Simulation summary

Crystal, Symmetry, Case, Method, Mean atomic volume [Å^3/atom], experiment
TiNbPtAl5, No. 25, -, HISS, 15.5, -
TaAuPtNi, No. 119, -, PET-OMat-S (machine-learned potential), 15.3, -
ordered MgTe0.5Se0.5, No. 123, -, BLYP+D3(BJ), 22.6, -
In2AlBSb4, No. 38, -, r2SCAN, 29.1, -
ZnGe4O9, C2, -, PBEsol, 11.5, -
Al, Fm-3m, -, TM, 15.7, volume = 16.41 Å³/atom (diffraction)
ordered SiSbTe0.5Se2.5, No. 1, -, HSE06+D3(BJ), 25.7, -
B2 AuMg, -, +1.5% biaxial strain in the (001) plane, MACE-MPA-0 (machine-learned potential), 18.2, unstrained AuMg (Pm-3m): volume = 17.48 Å³/atom (diffraction)